We ran MGGAC on GaTi3N2 (P63/mmc) and found that its density of states within about 0.4 eV of the Fermi energy is 0.468 states/eV per atom.
When FeSrN2 (Cmce) (+2.25% (100) biaxial strain) is calculated with mBEEF, the density of states within about 0.4 eV of the Fermi energy is 0.589 states/eV per atom.
Measurements on Co (P63/mmc) find an ordered moment of 1.71 μB (powder, for Co). When alpha-Co (P63/mmc) (magnetic configuration: parallel) is calculated with AM05, the density of states within about 0.4 eV of the Fermi energy is 1.038 states/eV per atom, the degree of spin polarisation around EF is -39.49 % and the maximum local spin moment is 1.530 μB.
We ran r2SCAN+rVV10 on PbAs (C2/m) (-1.5% uniaxial strain along [001]) and found that its density of states within about 0.4 eV of the Fermi energy is 0.182 states/eV per atom, its energy difference ΔE with respect to the unstrained lattice is 1.201 meV/atom and its axial stress under uniaxial loading (tensile positive) is -0.902 GPa.
When Nb5TaN6 (R3) is calculated with LAK, the density of states within about 0.4 eV of the Fermi energy is 0.289 states/eV per atom.
When PtSn2NbTe7Se (Pm) (uniaxial [001] strain of -2.25%) is calculated with MS1, the density of states within about 0.4 eV of the Fermi energy is 0.512 states/eV per atom.
We ran mBEEF on Pt3TaSe8 (C2/m) (external pressure of 4 GPa) and found that its density of states within about 0.4 eV of the Fermi energy is 0.296 states/eV per atom.
We ran r²SCAN on PbSi5 (Fmm2) (-1% uniaxial strain along [100]) and found that its density of states within about 0.4 eV of the Fermi energy is 0.106 states/eV per atom, its energy difference ΔE with respect to the unstrained lattice is 0.974 meV/atom and its axial stress under uniaxial loading (tensile positive) is -1.220 GPa.
We ran rSCAN on Hf3Zr2VN6 (P3m1) and found that its density of states within about 0.4 eV of the Fermi energy is 0.407 states/eV per atom.
We ran r²SCAN on TiTe (Cmcm) and found that its density of states within about 0.4 eV of the Fermi energy is 0.686 states/eV per atom.
We ran LDA on Cu4ScAs2 (P42/mnm) and found that its density of states within about 0.4 eV of the Fermi energy is 0.312 states/eV per atom.
We ran LDA on Cd2Sn4S3Te3 (P3m1) and found that its density of states within about 0.4 eV of the Fermi energy is 0.166 states/eV per atom.
When Zr5PbC3Ge3 (P3m1) is calculated with LDA, the density of states within about 0.4 eV of the Fermi energy is 0.571 states/eV per atom.
We ran rev-vdW-DF2 on W3NbS5Te3 (P3m1) (+3% (0001) biaxial strain) and found that its density of states within about 0.4 eV of the Fermi energy is 0.274 states/eV per atom, its energy difference ΔE with respect to the unstrained lattice is 22.05 meV/atom and its average in-plane stress (tensile positive) is 5.697 GPa.
We ran r²SCAN on AgRhP2O8 (C2/m) (+2% (001) biaxial strain) (remark: doubtful) and found that its density of states within about 0.4 eV of the Fermi energy is 0.437 states/eV per atom and its energy difference ΔE with respect to the unstrained lattice is 4.868 meV/atom.
When SnAlRu3Y (P6/mmm) is calculated with PBEsol, the density of states within about 0.4 eV of the Fermi energy is 1.106 states/eV per atom and the energy relative to the P-6m2 ordering is 1.985 meV/atom.